{"compound": "Cd2HgZn3Te6", "space_group": "P3m1", "method": "Stillinger-Weber (force field)", "bulk modulus [GPa]": 48}
{"compound": "Al5 Mo3", "space_group": "Fmm2", "method": "GGA-PBEsol", "remark": "doubtful: it relaxed to a cell whose proportions differ from the given one's by over 8%", "bulk modulus [GPa]": 156}
{"compound": "Ga1 P4 Tl3", "space_group": "Pm", "method": "SevenNet-0 (machine-learned potential)", "bulk modulus [GPa]": 56}
{"compound": "LaPdAu2", "space_group": "R3m", "method": "SevenNet-l3i5 (machine-learned potential)", "bulk modulus [GPa]": 80}
{"compound": "Hf1 Mo3 S7 Te1", "space_group": "P3m1", "method": "rVV10", "bulk modulus [GPa]": 53}
{"compound": "WRuCu2", "space_group": "I-4m2", "method": "PET-OMat-S (machine-learned potential)", "bulk modulus [GPa]": 230}
{"compound": "Ag1 Ge1 In2 Sr1", "space_group": "I4mm", "method": "PET-MAD-S 1.6 (machine-learned potential)", "bulk modulus [GPa]": 53}
{"compound": "Ge1 Si7 V1 W3", "space_group": "P4mm", "method": "GGA-PBEsol", "bulk modulus [GPa]": 214}
{"compound": "Al2 Mg1 Sr1 Zn1", "space_group": "I-4m2", "method": "GGA-PBEsol", "bulk modulus [GPa]": 48}
{"compound": "Hf2 O8 Ti1 Zr1", "space_group": "Imm2", "method": "GGA-PBEsol", "bulk modulus [GPa]": 222}
{"compound": "CsYTe2", "space_group": "R3m", "method": "GGA-PBEsol", "bulk modulus [GPa]": 29}
{"compound": "ordered Zr0.5Hf0.5Zn2", "space_group": "F-43m", "method": "GGA-PBEsol", "bulk modulus [GPa]": 121}
{"compound": "NaLiBe2Sb2", "space_group": "P-3m1", "method": "PET-OMat-S (machine-learned potential)", "bulk modulus [GPa]": 36}
{"compound": "Hf1 Mg1 Pt2 Sr1", "space_group": "I-4m2", "method": "MACE-MPA-0 (machine-learned potential)", "bulk modulus [GPa]": 74}
{"compound": "WC-type molybdenum phosphide", "method": "r²SCAN", "bulk modulus [GPa]": 230, "observed": "bulk modulus 213 GPa (WC-type hexagonal, powder, 300 K, high-pressure synchrotron XRD)"}
{"compound": "Cl1 H6 I1 O2", "space_group": "R3m", "method": "PBEsol+D3(BJ)", "bulk modulus [GPa]": 12}
{"compound": "Be2 Mg2 Se1 Te3", "space_group": "P-4m2", "method": "DFT-LDA", "bulk modulus [GPa]": 53}
{"compound": "C1 Ge1 Sn2", "space_group": "P3m1", "method": "GGA-PBEsol", "bulk modulus [GPa]": 75}
{"compound": "Cd1 Mg2 O4 Zn1", "space_group": "P-4m2", "method": "optPBE-vdW", "bulk modulus [GPa]": 112}
{"compound": "ordered Rb0.5Cs2.5P", "space_group": "P3m1", "method": "GGA-PBEsol", "bulk modulus [GPa]": 12}
{"compound": "PtNi2Si2", "space_group": "P4/mbm", "method": "GGA-PBEsol", "bulk modulus [GPa]": 216}
{"compound": "Cu4 Hf1 Ir1", "space_group": "F-43m", "method": "PET-OMat-S (machine-learned potential)", "bulk modulus [GPa]": 179}
{"compound": "Ga4 Hf1 Sb4 Sc1 Zr2", "space_group": "Imm2", "method": "GGA-PBEsol", "bulk modulus [GPa]": 88}
{"compound": "Al4 As1 P2 Sb1", "space_group": "Pmm2", "method": "GFN1-xTB (tight binding)", "bulk modulus [GPa]": 70}